When As2AlB3N6 in P3m1 (at 6 GPa) is calculated with DFT-PBE, the computed band gap is 0.00 eV.
We ran HSEsol on LiBiHfTiO6 in F-43m (at 3 GPa) and found that its computed band gap is 2.43 eV.
When sodium silver fluoride (Na₅AgF₆) in P2/m (under uniaxial strain of +2.4% in the [100] direction, other dimensions fixed) is calculated with DFT-PBEsol, the computed band gap is 2.34 eV.
We ran DFT-PBE on monoclinic LiYO2 in P21/c (+2.4% biaxial strain in the (001) plane) and found that its computed band gap is 4.07 eV.
When SnS1.25Se0.75 (alloy, P-3m1) is measured, the optical gap is 1.71 eV (300 K, piezoreflectance). We ran PBEsol0 on Sn4S5Se3 in Cm (Cm order with 54% unlike pairs) and found that its computed band gap is 2.13 eV.
When tin molybdenum sulfide (SnMoS₄) in P6̄m2 (-0.75% (0001) biaxial strain) is calculated with PBEsol0, the computed band gap is 1.34 eV.
When a sheet of As4S3Se3 (-1% biaxial strain in its plane) is calculated with HSE06@PBE, the computed band gap is 1.56 eV.
When barium titanium lead oxide (Ba₂TiPbO₆) in Fm3̄m is calculated with DFT-HSE06, the computed band gap is 2.52 eV.